Computed values

At the r2SCAN meta-GGA level, Hf3S (Cmcm) shows a V/N of 18.8 Å^3/atom.
According to r2SCAN meta-GGA, tetragonal Ti2CrFeAc2Ba2O12 (#122) has a V/N of 12.6 Å^3/atom.
At the r2SCAN+rVV10 level, monoclinic Cd5Hg5Te2S8 (#5) shows a V/N of 26.9 Å^3/atom.
According to r2SCAN meta-GGA, tetragonal intermetallic WPtAg (#129) has a V/N of 16.0 Å^3/atom.
At the r2SCAN meta-GGA level, Ba3DyRu2O9 (P63/mmc) shows a V/N of 14.6 Å^3/atom. Experiment gives it a volume of 14.48 Å³/atom (diffraction).
According to r2SCAN meta-GGA, orthorhombic zirconium titanium silicide (Zr3Ti2Si3) (#62) has a V/N of 18.0 Å^3/atom.
According to B3LYP, TlNi15AlSi7O32 (Cm) has a V/N of 9.8 Å^3/atom.
According to r2SCAN meta-GGA, rhombohedral lutetium bismuth oxide (LuBi3O6) (#148) has a V/N of 16.9 Å^3/atom.